Q: What does r2SCAN give for ordered GaSb₀.₇₅As₀.₂₅ (P3m1)?
A: The volume is 27.3 Å³ per atom.

Q: What does r2SCAN give for BAl₂P₃ (Immm)?
A: The volume is 14.1 Å³ per atom.

Q: What does HSE06 give for the barium magnesium zirconium selenide BaMgZrSe₄ (P4/nbm) (biaxial ε_∥ = +1.6%, (001) plane)?
A: The volume is 33.5 Å³ per atom.

Q: What does PET-OMat-S (machine-learned potential) give for the titanium indium nitride Ti₆In₂N (P3̄m1)?
A: The volume is 16.4 Å³ per atom.

Task: estimate the PET-MAD-S 1.6 (machine-learned potential) result for the lithium oxide Li₂O (P4₂/mnm) ([100] axis strained uniaxially by +1.5%).
Answer: volume 9.4 Å³ per atom
In the lab, unstrained Li2O (Fm-3m) shows a volume of 8.19 Å³/atom (diffraction).

Q: What does r2SCAN+SOC give for CdZn₂SeTe₂ (I4̄m2)?
A: The volume is 28.6 Å³ per atom.

Q: What does r2SCAN give for intermetallic BaYPd₂Ga₂ (P3̄m1)?
A: The volume is 23.5 Å³ per atom.

Task: estimate the r2SCAN result for the rubidium sodium indium fluoride Rb₂NaInF₆ (I4/m) (biaxial ε_∥ = +2.4%, (110) plane) (remark: doubtful).
Answer: volume 16.8 Å³ per atom

Task: estimate the PBEsol result for ordered MgS₀.₅Se₀.₅ (P4̄m2) (biaxial ε_∥ = +0.5%, (100) plane).
Answer: volume 24.4 Å³ per atom

Q: What does HISS give for WRu3Si2 (P4/mmm)?
A: The volume is 12.7 Å³ per atom.

Task: estimate the LDA result for intermetallic CaIrSn₃ (I4mm).
Answer: volume 24.2 Å³ per atom

Task: estimate the BEEF-vdW result for the scandium molybdenum tin nitride ScMoSnN (P6̄m2).
Answer: volume 15.8 Å³ per atom